First-principles data

| compound | space group | system | expt. | theory | remark | result |
|---|---|---|---|---|---|---|
| orthorhombic BeBCN3 | C2221 | - | - | DFT (r2SCAN) | - | density 3.40 g/cm^3; energy above the lowest-energy combination of other phases 136 meV per atom; cohesion energy 6.04 eV/atom |
| cubic ordered GaSb0.125As0.875 | F-43m | - | - | hybrid DFT (HSE06) | - | ΔHf -0.41 eV/atom |
| tetragonal magnesium gallate (MgGa2O4) | P4122 | (1 1 0)-oriented surface | - | DFT (r2SCAN) | - | adsorption energy of intact CH4 (r²SCAN) -0.14 eV |
| HfTe | P4/nmm | - | - | r²SCAN+D4 | - | exfoliation energy per unit area 23.7 meV/Å^2; non-dispersion part of the exfoliation energy 10.7 meV/Å^2 |
| rhombohedral RuPt | R-3m | - | - | DFT (r2SCAN) | the magnetic order is undecided | maximum local magnetic moment 0.24 μB; magnetization 0.12 T; Fermi-level spin polarization magnitude 8 %; energy of the lowest non-ferromagnetic order relative to the ferromagnetic state 1 meV per magnetic atom |
| AuWSbO6 | C2/c | - | - | r²SCAN+U | - | density 7.93 g/cm^3; energy above the lowest-energy combination of other phases 77 meV per atom |
| trigonal In6W2TeO18 | P321 | - | - | DFT (r2SCAN) | - | atomic volume 12.3 Å3/atom |
| trigonal Ta3Fe4AlSb2 | P3m1 | - | - | hybrid DFT (HSE06) | - | theoretical bandgap 1.26 eV |
| rhombohedral barium orthovanadate (Ba3V2O8) | R-3m | - | optical gap = 3.57 eV (powder, diffuse reflectance edge), band gap = 3.8 eV (powder, diffuse reflectance) | r²SCAN+U | - | theoretical smallest valence-to-conduction band separation at the same k-point 4.38 eV; theoretical band-gap energy (incl. SOC) 4.21 eV |
| LuScMg4Rh4 | P4/mmm | - | - | DFT (r2SCAN) | - | net magnetic moment μ 0.00 μ_B/atom |
| triclinic Sr8Ca7PdO16 | P-1 | - | - | DFT (r2SCAN) | - | bulk modulus K 99 GPa |
| rhombohedral KAcN2H2 | R-3m | - | - | DFT (r2SCAN) | - | shear modulus 29 GPa; Young's modulus 72 GPa |
| trigonal CsCu6(0001) surface | P-3m1 | - | - | r²SCAN+rVV10 | - | E_surf 0.11 J/m² |
| tetragonal NaCu2Si2 | I4/mmm | - | - | DFT (r2SCAN) | - | atomic volume 15.7 Å3/atom |
| trigonal Ni6GaGe2Sb | P3m1 | - | - | DFT (r2SCAN) | - | shear modulus 63 GPa; Young's modulus 169 GPa |
| hexagonal SrNbON | P63mc | - | - | DFT (r2SCAN) | - | atomic volume 13.0 Å3/atom |
| Sr9Ti6O20(O2) | P2/m | - | - | r²SCAN+U | - | density 4.67 g/cm^3 |
| cubic NiAgAl2 | Fm-3m | - | - | DFT (r2SCAN) | - | ΔHf -0.25 eV/atom |
| Ba4Sr5B6N12 | P-43m | - | - | DFT (r2SCAN) | - | ΔHf -1.25 eV/atom |
| monoclinic SrMgB2O5 | P21/c | - | - | a hybrid's calculation of manganese's light (HSE06 ΔSCF on r²SCAN+U's structure, scaled to measurement) | - | Mn²⁺ emission energy 1.44 eV |
| orthorhombic InAl2N3(1 0 0) surface | Cmc21 | - | - | DFT (r2SCAN) | - | E_surf 2.03 J/m² |
| hexagonal NbW2C3 | P-62m | - | - | DFT (r2SCAN) | - | ΔHf -0.16 eV/atom |
| triclinic MnGa3Nb11WO36(1 0 0) surface | P1 | - | - | DFT (r2SCAN) | may be polar | E_surf 0.86 J/m² |
| LiCuAl2O4 | P-3m1 | - | - | hybrid DFT (HSE06) | - | theoretical bandgap 4.07 eV |
| monoclinic InMoO2 | P21/m | - | - | r²SCAN+rVV10 | - | weighted surface energy of the Wulff shape 0.88 J/m²; area fraction of the dominant facet family in the Wulff shape 34 %; flatness of the equilibrium crystal shape 1.55; elongation of the Wulff shape 1.12; sphericity of the equilibrium crystal shape 0.86; E_f of a 5 nm nanoparticle -1.485 eV/atom |
| monoclinic Li4Zr9N12 | C2/m | - | - | DFT (r2SCAN) | - | net magnetic moment μ 0.00 μ_B/atom |
| monoclinic CoRh2S4 | C2/m | - | - | r²SCAN+rVV10 | - | ΔHf -0.58 eV/atom |
| hexagonal Sr5Pt9P7(10-11) surface | P-6 | - | - | r²SCAN+rVV10 | - | E_surf 1.13 J/m² |
| high-temperature monoclinic bismuth phosphate | - | - | - | r²SCAN+rVV10 | - | net magnetic moment μ 0.00 μ_B/atom |
| hexagonal PaCo3 | P63/mmc | - | - | DFT (r2SCAN) | - | bulk modulus K 162 GPa |
| orthorhombic CaIrSn2 | Immm | - | - | rev-vdW-DF2 | - | density 8.21 g/cm^3; energy above the lowest-energy combination of other phases 70 meV per atom; DOS at EF 0.56 per eV per atom |
| orthorhombic TaCoNi2(0 1 0) surface | Pmmn | - | - | DFT (r2SCAN) | - | E_surf 2.64 J/m² |